compound, symmetry, case, functional, remark, result, measured
GeSi2C3, P3m1, -, GGA-PBE, -, computed widest DOS gap near the Fermi level E_F 1.919 eV; computed ε(lowest unoccupied) − ε(highest occupied) 1.919 eV, -
SnGeSe2, "P21/m, No. 11", "two-dimensional structure, 1 layer", GGA-PBEsol, doubtful: it includes the strain energy of another functional's geometry, formation energy -0.28 eV/atom, -
Al3GaB2P6, "Cm, No. 8", -, WC, doubtful: it includes the strain energy of another functional's geometry, formation energy -0.33 eV/atom, -
L12 Zn3Ti(1 1 1) surface, -, 6.7 Å film, GGA-PBEsol, -, work function 4.02 eV, -
B27 FeB(0 0 1) surface, -, 6.0 Å film, GGA-PBEsol, -, magnetization M 0.89 μB/atom, -
Hf3Si3N8, C2, -, GGA-PBEsol, -, cell volume per atom 11.5 Å3/atom, -
Hf8C5, "R-3m, No. 166", "neutral H in an interstitial position (H_i), 26-atom cell", r²SCAN, "doubtful: the average over energy may be far from the value at the Fermi level itself, and can even change the other way", average DOS within approximately ±0.4 eV of the Fermi level 0.344 states/eV per atom, -
TiZrTe4, "P2/m, No. 10", "two-dimensional structure, 1 layer", PBE+D3(BJ), "doubtful: the k-mesh, or the interpolation on it, may be too coarse", average DOS within approximately ±0.2 eV of the Fermi level 0.342 states/eV per atom, -
fluorite-type NiSi2(1 1 1) surface, -, 15.7 Å film, r²SCAN, -, average DOS within approximately ±0.2 eV of the Fermi level 0.302 states/eV per atom, -
RuNiCo(0 1 0) surface, "Imm2, No. 44", 3.5 Å film, GGA-PBEsol, -, work function 5.14 eV, -
Sn2Zr2S5Se3, "Pm, No. 6", "two-dimensional structure, 1 layer", DFT-LDA, doubtful: it includes the strain energy of another functional's geometry, formation energy -0.87 eV/atom, -
3R-WS2, -, -, PBE+D3(BJ), -, effective mass of electrons 0.53 m_0, -
Ta2RbKO6, "C2/m, No. 12", -, r²SCAN, doubtful: it includes the strain energy of another functional's geometry, formation energy -2.89 eV/atom, -
Co2Zr, "Fd-3m, No. 227", "neutral Co-on-Zr antisite (CoZr), 24-atom cell", GGA-PBEsol, doubtful, M_tot per cell 8.387 μ_B, -
wurtzite ZnSe, P63mc, "(11-20) surface, 6.0 Å film", GGA-PBE, -, computed E_g^dir 2.362 eV, "bulk ZnSe (wurtzite, P63mc): band gap = 2.8 eV (0 K, direct)"
NbNi3, Pmmn, -, r²SCAN, -, a-axis length 4.216 Å; unit-cell parameter b 5.063 Å; c lattice constant 4.511 Å; density 9.277 g/cc; nearest-neighbor distance averaged over all atoms 2.502 Å; minimum atomic pair distance r_min 2.491 Å, "a = 4.26, b = 5.116, c = 4.565 Å (diffraction, on the paper's own axes)"
Hg3AsSe3SI, P63mc, "sheet, 3 layers", PBEsol+D3(BJ), doubtful, electron affinity (EA) 3.87 eV, -
Mg3P2(11-20) surface, "P-3m1, No. 164", 12.4 Å film, vdW-DF-cx, -, ionization potential 4.16 eV, -
MoSi2C3, P3m1, "neutral Mo vacancy (site 1 of 2), 48-atom cell", r²SCAN, -, average outward movement of the atoms coordinating the defect site 0.138 Å; maximum host-atom displacement 0.210 Å, -
NaH4N3C3O4, "P-1, No. 2", -, MACE-MPA-0 (machine-learned potential), doubtful: it includes the strain energy of another functional's geometry, formation energy -1.00 eV/atom, -
NbTaCN(11-20) surface, "R3m, No. 160", 9.4 Å film, GGA-PBE, -, average DOS within approximately ±0.2 eV of the Fermi level 0.456 states/eV per atom, -
Ru2RhCo2, R3m, "(11-20) surface, 6.5 Å film", GGA-PBEsol, -, work function 4.56 eV, -
SnPbO2, "P4/nmm, No. 129", "two-dimensional structure, 2 layers", rev-vdW-DF2, -, ionization potential 5.46 eV, -
GaAgNiMn(1 1 0) surface, "P4mm, No. 99", 6.1 Å film, GGA-PBE, -, nearest-neighbor distance averaged over all atoms 2.527 Å; film thickness (nucleus to nucleus) 4.401 Å; minimum atomic pair distance r_min 2.347 Å, -
FeSi, -, "(001) slab, about 9 Å thick, with Pd for the outermost Fe", revPBE, doubtful, ionization potential 4.38 eV, -
Sc2Y2Si3(11-20) surface, "P-6m2, No. 187", 7.1 Å film, GGA-PBE, doubtful: it includes the strain energy of another functional's geometry, surface formation energy 1.11 J m-2, -
MoSSe, "P-6m2, No. 187", "Sc incorporated on the Mo sublattice (ScMo) (next to 6 S), 1 in 8", r2SCAN+D3(BJ), -, largest single-site spin moment (m_max) 0.196 μ_B, -
WMoS4, -, two-dimensional structure, DFT-LDA, doubtful: the cell and its end members may not have kept one structure, mixing enthalpy ΔH_mix with respect to MoS2 and WS2 in the same 2D structure -1.922 meV per atom, -
W4S3Se5, "Pm, No. 6", -, DFT-LDA, -, computed widest DOS gap near the Fermi level E_F 0.753 eV; computed ε(lowest unoccupied) − ε(highest occupied) 0.753 eV, -
NbP(1 1 0) surface, "I41md, No. 109", 3.5 Å film, GGA-PBEsol, -, work function 4.36 eV, -
PbBr2, "P3m1, No. 156", "neutral Br vacancy defect (VBr) (site 2 of 6), 36-atom cell, Br-rich", rVV10, -, defect formation enthalpy ΔH_f 3.02 eV, -
WTiBSe, "P-6m2, No. 187", "neutral Ti vacancy defect (VTi), 32-atom cell, from the pure elements", PET-OMAD-S (machine-learned potential), -, defect formation enthalpy ΔH_f 4.31 eV, -